crystal, space group, system, observed, functional, remark, result
TaTiMo₂, Cmm2, -, -, MACE-MPA-0 (machine-learned potential), -, B0 201 GPa
Ta2HfSi6, C222, -, -, DFT (PBE), doubtful: it includes the strain energy of another functional's geometry, formation energy per atom -0.48 eV per atom
Ti₂Zn₃Sb₄, P4̄3m, at a pressure of 1 GPa, -, DFT-LDA, -, mean atomic volume 24.8 Å^3/atom
willemite-II Si3N4, I-43d, -, Si3N4 (P63/m): volume 10.42 Å³/atom (diffraction), MACE-MPA-0+D3(BJ) (machine-learned potential), -, mean atomic volume 9.6 Å^3/atom
NbPtNi₂Si₄, Pm, -, -, DFT (PBEsol), -, formation energy per atom -0.46 eV per atom
ScPb₂VO₆, P4/mmm, -, -, PET-OMat-S (machine-learned potential), -, B0 144 GPa
Na₃LiCl₄, P4̄3m, -, -, DFT (PBEsol), -, mean atomic volume 26.9 Å^3/atom
ScTaGa₂, Pmn2₁, -, -, DFT (PBE), doubtful: it includes the strain energy of another functional's geometry, formation energy per atom -0.35 eV per atom
CoNi₂Al₃, P4/mmm, +2% (001) biaxial strain, -, WC, -, magnetic moment 0.07 μB per atom
MoO₃ (molybdic anhydride), -, "2D sheet, isotropic in-plane strain of +0.75%", -, HSE06 hybrid DFT, -, VBM depth below vacuum 9.60 eV
Ga₃Al₂Sb₅, C2, -, "Al0.4Ga0.6Sb (alloy, F-43m): band gap 1.16 eV (300 K, cast ingot, p-type 8.6e17 to 2.8e18 cm-3, optical)", HSE06@PBE, -, theoretical VBM–CBM gap 1.20 eV
Li₈SiGeO₈, Amm2, uniaxial strain ∥ [010]: +1%, -, HSE06 hybrid DFT, -, theoretical VBM–CBM gap 6.26 eV
AuInSn₃, Cc, "-1.5% [001] uniaxial strain, lateral dimensions fixed", -, r2SCAN meta-GGA, -, ⟨dNN⟩ 2.861 Å; min. Sn–1NN distance 2.845 Å; longest Sn bond length in the first coordination shell 3.044 Å
InGaSb2, P3m1, +4.5% shear strain between [11-20] and [1-100], "unstrained Ga0.5In0.5Sb (alloy, F-43m): band gap 0.34 eV", HSE06 hybrid DFT, "doubtful: the step to a band edge, which was taken from another method's bands, may not hold here", theoretical VBM–CBM gap 0.00 eV
B2CS, R3m, -, -, DFT-LDA, -, orientationally averaged effective hole mass (harmonic average) 0.414 mₑ
CuTa₂P₃F₃, Cm, -, -, PBE+D3(BJ), -, mean atomic volume 16.3 Å^3/atom
HfTiNb₂N₄, P2/m, uniaxial strain ∥ [010]: +1%, -, DFT (PBEsol), -, longest Nb bond length in the first coordination shell 2.234 Å; mean ε_trans -0.286 %
Hf₂TaC₃, I4/mmm, -, -, DFT (PBE), -, average DOS within approximately ±0.2 eV of the Fermi level 0.216 states/eV per atom
D022 tantalum trialuminide, -, -, "density 7.02 g/cm³ (298 K), a = 3.841, c = 8.54 Å", DFT (PBEsol), -, theoretical density 6.950 g/cm^3; ⟨dNN⟩ 2.712 Å; unit cell dimension a 3.835 Å; lattice parameter c 8.510 Å; mean distance between the tantalum site and the 12 closest atoms 2.813 Å
AuScO₃, C2/c, -, -, DFT (PBE), doubtful, conduction-band effective mass 1.22 mₑ
Ta3N5, Imm2, -1.5% biaxial strain in the (001) plane, -, DFT-LDA, -, conduction-band effective mass 1.16 mₑ
HfTa₅C₆, C2/m, "+2.25% shear, axes [010] and [001]", -, DFT (PBE), -, ⟨dNN⟩ 2.229 Å; min. Hf–1NN distance 2.268 Å; longest Hf bond length in the first coordination shell 2.299 Å
Zr₂S₃Se, R3m, same cell size and shape as Mo₂S₃Se, -, optB88-vdW, -, theoretical VBM–CBM gap 0.00 eV
AlN (aluminium nitride), -, -, "AlN (F-43m): highest zone-centre phonon 646 cm⁻¹ (film, infrared spectroscopic ellipsometry)", PET-MAD-S 1.6 (machine-learned potential), without LO-TO splitting, highest Γ-point phonon frequency 732 cm⁻¹
SbNi₂GaO₆, R3, -, -, PBE+U, -, magnetic moment 0.00 μB per atom
Nb₃W₃Zn₄, Amm2, -, -, DFT (PBE), -, longest Nb bond length in the first coordination shell 3.037 Å
Ca₂ZnF₆, Immm, -, -, DFT (PBEsol), -, unit cell dimension a 3.768 Å; b-axis lattice constant 5.292 Å; lattice parameter c 11.08 Å; theoretical density 3.900 g/cm^3; ⟨dNN⟩ 2.221 Å
Pb₃S₂Se, P3̄m1, -, -, r2SCAN meta-GGA, -, lowest Γ-point phonon frequency excluding acoustic modes (imaginary reported as negative) 35.96 cm⁻¹
SnGe₇Se₈, Cm, -, -, r2SCAN meta-GGA, -, orientationally averaged effective hole mass (harmonic average) 0.370 mₑ
PtAu, Fd3̄m, -, -, DFT (PBEsol), -, mean atomic volume 16.0 Å^3/atom
ZnGa2PbO6, P-6m2, -, -, DFT (PBEsol), doubtful, average DOS within approximately ±0.2 eV of the Fermi level 0.186 states/eV per atom
In2GaAlN4, P3m1, -, -, DFT (PBE), -, orientationally averaged effective hole mass (harmonic average) 0.259 mₑ